Calculated properties

barium diselenide (I4/mcm) by DFT (PBEsol) → volume per atom 30 Å³ per atom; vs expt.: BaSe2 (C2/c): volume = 33.10 Å³/atom (diffraction)
CaZn2P2 (P-3m1), uniaxial strain ε = +3% along [11-20] by DFT (PBEsol) → volume per atom 19 Å³ per atom; vs expt.: unstrained CaZn2P2 (P-3m1): volume = 19.31 Å³/atom (diffraction)